Calculated properties

When a Li dopant on a Ti site in Ti4Co7Ge6 (space group Im-3m) (1 of 8 replaced) is calculated with HSEsol, the density of states N(E) averaged over approximately EF ± 0.4 eV is 0.273 states/eV per atom.
We ran LDA on Pd3Pt3AlIn (space group C2/m) and found that its density of states N(E) averaged over approximately EF ± 0.4 eV is 0.746 states/eV per atom.
When the (110) surface of SrZrPt2 (space group P4/mmm) (4.8 Å film) is calculated with HISS, the vacuum work function is 2.92 eV.
When a neutral Sr antisite on the Pt site in Sr6IrPt (space group P-31c) (32-site supercell) is calculated with r2SCAN, the average displacement of first-nearest-neighbor atoms away from the defect site is 0.487 Å and the largest host-atom relaxation distance is 2.105 Å.
We ran HSE06 on the neutral Ta self-interstitial in TaMo3S7Te (space group P3m1) (36-atom supercell, elemental reference states) (remark: doubtful: it includes the strain energy of another functional's geometry) and found that its ΔEf is 1.64 eV.
We ran r2SCAN on a neutral Ni antisite on the Al site (13-fold site) in NiAl4 (space group I4/mmm) (45-site supercell) and found that its average displacement of first-nearest-neighbor atoms away from the defect site is -0.048 Å and its largest host-atom relaxation distance is 0.094 Å.
When Ga4AlP5 (space group R3m) is calculated with PBEsol, the average electron effective mass is 0.38 m_e.
When a neutral Fe vacancy (next to 6 Fe and 8 Ti) in Ti4Fe5Al (space group P4/mmm) (40-atom cell) is calculated with AM05, the density of states N(E) averaged over approximately EF ± 0.4 eV is 0.777 states/eV per atom.
When FeCo3Pd2 (space group P3m1) is calculated with vdW-DF2, the net magnetization is 1.35 μ_B/atom.
We ran PBEsol+SOC on the Pt5Ni(010) surface (space group Cmmm) (slab thickness = 5.8 Å) and found that its density of states N(E) averaged over approximately EF ± 0.2 eV is 1.597 states/eV per atom, its maximum local spin moment is 0.718 Bohr magnetons and its magnitude of the largest atomic orbital magnetic moment is 0.083 Bohr magnetons.
When an Ir dopant on a Ru site (site 2 of 3) in Ca2Ru3O8 (space group P1) (1 of 6 replaced) is calculated with SCAN (remark: doubtful), the computed largest energy gap near the Fermi level is 0.389 eV and the computed highest occupied to lowest unoccupied eigenvalue gap is 0.389 eV.
We ran PBEsol on U2AsN2 (space group P-3m1) and found that its density of states N(E) averaged over approximately EF ± 0.4 eV is 1.699 states/eV per atom, its spin polarization around the Fermi energy is 56.51 % and its maximum local spin moment is 1.038 Bohr magnetons. In experiments on it, the ordered moment is 1.6 μB (for U, 4 K, neutron diffraction).
We ran r2SCAN on the Ti2AlO5(001) surface (space group Cmcm) (slab thickness = 4.8 Å) and found that its surface energy per unit area is 1.62 J/m^2.
When a neutral B interstitial defect in ScHf2Al9 (space group P4/mmm) (24-atom supercell, elemental reference states) is calculated with r2SCAN, the ΔEf is 1.39 eV.
We ran r2SCAN+D3(BJ) on the MgCd4O5(001) surface (space group I4/m) (slab thickness = 6.9 Å) (remark: doubtful: it includes the strain energy of another functional's geometry) and found that its surface energy per unit area is 1.01 J/m^2.
We ran r2SCAN+D3(BJ)-ATM on Sr substituting for Ba in BaPtCu (space group P-6m2) (1 in 8) and found that its substitution energy E_sub is -0.05 eV.
We ran r2SCAN on the (010) surface of Ti6WIr5 (space group Cmmm) (6.4 Å film) and found that its average nearest-neighbor distance is 2.638 Å, its distance between the top and bottom atomic planes of the slab is 4.457 Å and its minimum distance between any two atoms is 2.575 Å.
We ran BEEF-vdW on Co2Ni3Cu (space group P-3m1) and found that its density of states N(E) averaged over approximately EF ± 0.4 eV is 1.206 states/eV per atom, its spin polarization around the Fermi energy is -68.07 % and its maximum local spin moment is 1.714 Bohr magnetons.
We ran HISS on a neutral F monovacancy (5-fold site) in Cs2AgF5 (space group P4/mmm) (32-site supercell) (remark: doubtful) and found that its computed largest energy gap near the Fermi level is 2.430 eV.
We ran HSE06 on a neutral Cu monovacancy (site 4 of 5) in NiCu7 (space group P2/m) (32-site supercell) and found that its density of states N(E) averaged over approximately EF ± 0.4 eV is 0.281 states/eV per atom.
We ran PBEsol on Ru5Ir6Co (space group Immm) and found that its formation energy from the elements is -0.01 eV per atom.
We ran HSE06 on the Sc3Pd2(100) surface (space group P4/mbm) (slab thickness = 3.6 Å) and found that its computed VBM–CBM gap is 0.00 eV.
When a Ge dopant on an As site in In4P3As (space group I2_12_12_1) (1 of 4 replaced) is calculated with r2SCAN+D3(BJ), the computed highest occupied to lowest unoccupied eigenvalue gap is 0.000 eV.
When Ni2In3Sn (space group Pn-3m) is calculated with HSE06, the formation energy from the elements is -0.22 eV per atom.